cubic BaFeO₃, biaxial ε∥ = -1.2%, (111) plane by r2SCAN-L → density of states within about 0.2 eV of the Fermi energy 0.228 states/eV per atom, near-EF spin polarization -15.65 %, largest atomic spin magnetic moment 2.915 μ_B, strain energy Es 4.066 meV atom⁻¹, average in-plane stress (tensile positive) -4.268 GPa
Bi₂Ga₂STe₅ (#160) by rVV10 → cell volume per atom 30.8 Å³ per atom
CaZn₂P₂ (#164) by PET-OMat-S (machine-learned potential) → cell volume per atom 19.4 Å³ per atom; vs lab value: volume 19.31 Å³/atom (diffraction)
Zr₆NiGa₂ (#189) by PBEsol → formation enthalpy -0.44 eV/atom